DFT-r2SCAN run on K2TiF6 (space group P-3m1) finished: computed E_g^dir = 5.485 eV
HSE06@PBE run on chalcopyrite MgSiAs2 (space group I-42d) finished: computed E_g^dir = 1.847 eV [experimental value: optical gap 1.83 eV (at an unstated temperature)]